Task: estimate the r2SCAN result for orthorhombic WMo2 (Cmme, orthorhombic) (cell parameters taken from NbMo2).
Answer: EPC constant λ 0.386 and average distance an electron travels between collisions at 300 K 12.17 nm

Task: estimate the rVV10 result for Pd2AgZn (Fm-3m).
Answer: DOS within ~0.2 eV of EF 0.220 states/eV per atom and mean Fermi speed 8.525 10⁵ m/s

Q: What does rev-vdW-DF2 give for monoclinic AlBN2 (Pm, monoclinic) (+1.5% isotropic strain within the (100) plane)?
A: The E_strain is 3.637 meV/atom and the ⟨σ∥⟩ (tension positive) is 4.006 GPa.

Q: What does r2SCAN give for TiZrGe (Pmm2)?
A: The DOS within ~0.2 eV of EF is 0.779 states/eV per atom and the directionally averaged bare plasma frequency is 3.470 eV.

Q: What does PBEsol+SOC give for GdGaO3 (R-3c)?
A: The largest local magnetic moment (spin contribution) is 6.746 μ_B and the largest orbital moment magnitude on any atom is 0.016 μ_B.

Task: estimate the rSCAN result for monoclinic Ba2Rh2Si3Ge3 (C2, monoclinic) (-2.25% axial strain along [001] at fixed cross-section).
Answer: calculated electronic band gap 0.0 eV

Q: What does MACE-MPA-0 (machine-learned potential) give for orthorhombic ordered In0.5Al0.5Sb (C222, orthorhombic)?
A: The E_form is 0.0 eV/atom.

Q: What does PBEsol give for rhombohedral Na2MgC2O6 (R-3m, rhombohedral)?
A: The V/N is 11 Å^3/atom.
As measured, Na2MgC2O6 (R-3) has a volume of 10.54 Å³/atom (diffraction).

Q: What does r2SCAN give for hexagonal Sr2Au2PAs (P-6m2, hexagonal)?
A: The cell parameter a is 4.419 angstrom, the lattice constant c is 8.504 angstrom, the ρ is 7.794 g/cm^3 and the ⟨dNN⟩ is 2.801 angstrom.

Task: estimate the PBEsol result for NaCl-type magnesium selenide (+4.5% isotropic strain within the (110) plane).
Answer: V/N 22 Å^3/atom

Task: estimate the PBEsol result for Zn2InGa3O8 (R-3m).
Answer: total (electronic + ionic) dielectric constant 12

Q: What does AM05 give for Hg4Se3S (Amm2) (-1.5% uniaxial strain along [010])?
A: The E_strain is 0.672 meV/atom and the uniaxial tensile stress (negative in compression) is -0.494 GPa.

Task: estimate the r2SCAN+rVV10 result for monoclinic SrGe2Cl6 (C2/m, monoclinic).
Answer: V/N 27 Å^3/atom

Task: estimate the TM result for orthorhombic Ca2IrRhN2 (Pmmm, orthorhombic).
Answer: V/N 16 Å^3/atom

Task: estimate the LDA result for VTe2 (R3m) (remark: without LO-TO splitting).
Answer: ω_max(Γ) 287 cm⁻¹

Task: estimate the rev-vdW-DF2 result for orthorhombic TiAl2 (Cmmm, orthorhombic) (remark: without LO-TO splitting).
Answer: ω_max(Γ) 347 cm⁻¹